| Compound | Symmetry | Case | experiment | Theory | Remark | Average volume per atom [A^3/atom] |
|---|---|---|---|---|---|---|
| ordered Ge0.25Si0.75 | R-3 | biaxial ε∥ = -0.5%, (0001) plane | - | PET-OMAD-S (machine-learned potential) | - | 18 |
| Ru3ZrB | Pm-3m | - | - | rev-vdW-DF2 | - | 14 |
| Ni4PdCr | F-43m | - | - | PBEsol | not the ground state | 12 |
| AgIr2CuAl4 | P4mm | - | - | r2SCAN+D3(BJ) | - | 14 |
| LiNaCsAs | R3m | - | - | LDA | - | 30 |
| NbV | Fd-3m | - | - | MACE-MPA-0 (machine-learned potential) | - | 16 |
| Na2FrI2Br | Cm | - | - | r²SCAN | - | 39 |
| Mg2Hg2SSe3 | P3m1 | -3% biaxial strain in the (10-10) plane | - | PBEsol | - | 26 |
| YMg5 | P2/m | - | - | PBEsol | - | 24 |
| Mo2SiP | P4mm | - | - | HSE12s | - | 13 |
| Zn2Mg2BeTe5 | R3m | uniaxial strain ε = +2.4% along [1-100] | - | PET-OMAD-S+D3(BJ) (machine-learned potential) | - | 28 |
| SnGeSe3 | R-3 | - | - | LDA | - | 24 |
| L12 Ni3Ge | Pm-3m | biaxial ε∥ = -1.5%, (111) plane | - | CHGNet 0.3.0 (machine-learned potential) | - | 11 |
| Ga2CuAsTe2 | I-4m2 | - | - | HISS | - | 26 |
| Zr3Cd2O8 | C2/m | uniaxial strain ε = -0.8% along [001] | - | PET-MAD-S 1.6 (machine-learned potential) | - | 14 |
| SnAu2Sb | R-3m | biaxial ε∥ = -1.5%, (11-20) plane | - | PBEsol | - | 22 |
| YLuSi2O7 | C2 | - | - | PBEsol | - | 13 |
| Na4Fr4Te3Se | I4mm | - | - | PBEsol | - | 39 |
| Y2Te3 | Fddd | - | - | MACE-MPA-0 (machine-learned potential) | - | 36 |
| Ir4CaSrGe4 | Cmmm | biaxial ε∥ = +1.5%, (001) plane | - | PBEsol | - | 19 |
| Cs2CaCd2Te4 | C2/m | - | - | PBEsol | - | 37 |
| TiHfMg2N4 | P2/m | - | - | r²SCAN | - | 10 |
| wurtzite InAs | P63mc | uniaxial strain ε = +1.6% along [0001] | unstrained InAs (F-43m): volume = 27.79 Å³/atom (diffraction) | vdW-DF2 | - | 33 |
| Ga2In3N4As | R3m | - | - | PBEsol | - | 16 |
| cubic MgO2 | - | biaxial ε∥ = -3%, (001) plane | - | HSE06 | - | 9 |
| Rh2Ta5 | I4/mmm | - | - | r2SCAN+rVV10 | - | 17 |
| Al3AgTi2 | Cmmm | - | - | PBEsol | - | 16 |
| InIr2Zr | P4/mmm | - | - | PBEsol | - | 17 |
| Ta2ZrC3 | Immm | - | - | PBEsol | - | 11 |
| BeCdZn2S4 | R3m | - | - | PBEsol | - | 19 |
| Ni6VTa | Cmmm | - | - | r²SCAN | - | 11 |
| Ni2SiO4 | Fd-3m | biaxial ε∥ = +3%, (111) plane | unstrained Ni2SiO4 (Fd-3m): volume = 9.30 Å³/atom (296 K, diffraction) | vdW-DF | - | 10 |